First-principles data

CH3Br (P2_1/c) was studied in PET-OMat-S+D3(BJ) (machine-learned potential), where its volume equals 13.7 Å3/atom.

MoNbTaW (P4mm) was studied in PET-MAD-S 1.6 (machine-learned potential), where its volume equals 16.9 Å3/atom.

Within DFT-PBEsol, Ge3SiC2 (Cm) is found to have a volume of 14.6 Å3/atom.

Ba2MnS6U (Fm-3m) (ε_[110] = +0.5%, uniaxial) was studied in SevenNet-0 (machine-learned potential), where its volume equals 25.1 Å3/atom.

Within DFT-r2SCAN, stibivanite (O5Sb2V) (C2/c) (opposite spins on successive (001) layers) is found to have a volume of 14.8 Å3/atom. Measurements on O5Sb2V (C2/c) find a volume of 14.76 Å³/atom (diffraction).

Within GFN1-xTB (tight binding), Bi3InSe6 (R-3m) (R-3m-ordered, unlike-pair fraction 17%) is found to have a volume of 25.7 Å3/atom.

Within DFT-r2SCAN, SrMnAgP (P4/nmm) is found to have a volume of 20.6 Å3/atom.

Within DFT-r2SCAN, Ga4H4Li3Rb (Pm) is found to have a volume of 18.7 Å3/atom.

Co2WSi3 (P-4m2) (+0.8% biaxial strain in the (001) plane) was studied in SOGGA, where its volume equals 13.4 Å3/atom.

Pt2Al (Pnma) (+1.5% biaxial strain in the (100) plane) was studied in DFT-r2SCAN, where its volume equals 14.8 Å3/atom.

Mg2Pb2Se5Sn (I4mm) was studied in DFT-r2SCAN, where its volume equals 26.2 Å3/atom.

Within DFT-HSE06, Au7Ni2 (P-31m) (ε_[1-100] = -1%, uniaxial) is found to have a volume of 16.1 Å3/atom.

Within DFT-r2SCAN, HfMgRh4Zn2 (P4/mmm) (P4/mmm-ordered, unlike-pair fraction 67%) is found to have a volume of 14.5 Å3/atom.

Within r2SCAN+rVV10, Nb6NiAg (Pm-3) is found to have a volume of 16.9 Å3/atom.

Within PET-OMat-S (machine-learned potential), Al5Ga2P6As (R3m) (at 3 GPa) is found to have a volume of 20.5 Å3/atom.

Within DFT-PBEsol, AsGa2P (Cm) (ε_biax = +3% in the (010) plane) is found to have a volume of 22.3 Å3/atom.

Within DFT (LDA), FeGeAl (I4mm) is found to have a volume of 12.5 Å3/atom.

AlCo3Mo2 (P4/mmm) was studied in MACE-MPA-0 (machine-learned potential), where its volume equals 12.5 Å3/atom.

lithium hexafluorostannate (R3) was studied in PET-MAD-S 1.6 (machine-learned potential), where its volume equals 11.7 Å3/atom.

C12H12S4 (P2_1/c) (at 2 GPa) was studied in MACE-MPA-0+D3(BJ) (machine-learned potential), where its volume equals 9.6 Å3/atom. In experiments on C12H12S4 (P21/c) at ambient pressure, the volume is 10.66 Å³/atom (296 K, diffraction).

Ga5In3S3Se5 (P3m1) was studied in r2SCAN+D3(BJ), where its volume equals 25.1 Å3/atom.

Within DFT-PBEsol, lapieite (CuNiS3Sb) (ε_biax = -1% in the (001) plane) is found to have a volume of 17.6 Å3/atom.

Within MACE-MPA-0 (machine-learned potential), CoMoRu (P6_3/mmc) is found to have a volume of 13.3 Å3/atom.

Co2VSi2 (I4/mmm) was studied in DFT-HSE06, where its volume equals 11.9 Å3/atom.